Calculated properties

When Hf1 Nb2 Ru6 Ta3 (space group #99) is calculated with HSE06, the mean atomic volume is 15.9 A^3/atom. When C₈H₁₈As₂O₄ (space group #12) (pressurized to 4 GPa) is calculated with PET-MAD-S 1.6+D3(BJ) (machine-learned potential), the mean atomic volume is 8.5 A^3/atom. When Bi1 Sc1 Se5 Sn2 (space group #36) is calculated with PET-OMAD-S (machine-learned potential), the mean atomic volume is 27.5 A^3/atom. We ran PET-OMat-S (machine-learned potential) on Ag3 Au1 Sb4 Te4 (space group #1) (ordered, space group P1) and found that its mean atomic volume is 29.3 A^3/atom. We ran PBEsol on Ga1 Rh2 Si1 Y1 (space group #129) and found that its mean atomic volume is 16.6 A^3/atom. We ran PET-OMAD-S (machine-learned potential) on Rb3KSr2Pb2 (space group Pm) and found that its mean atomic volume is 51.2 A^3/atom. When AgAlGeS4 (space group I-4) (+1% uniaxial strain along [001]) is calculated with PBEsol, the mean atomic volume is 21.9 A^3/atom. When Ga3Al5Sb7As (space group R3m) is calculated with PBEsol, the mean atomic volume is 28.2 A^3/atom. We ran mBEEF on Co1 Cr1 Ge1 (space group #194) (remark: doubtful) and found that its mean atomic volume is 12.3 A^3/atom. In experiments on it, the volume is 12.43 Å³/atom (300 K, diffraction). We ran PBE0 on Na1 S1 Sc1 Se1 (space group #160) and found that its mean atomic volume is 21.5 A^3/atom. When Hg1 Na2 S2 Sn1 Te2 (space group #42) is calculated with HSE06, the mean atomic volume is 32.5 A^3/atom. We ran PBEsol on Fe6 Ga1 Sn1 (space group #187) and found that its mean atomic volume is 12.4 A^3/atom.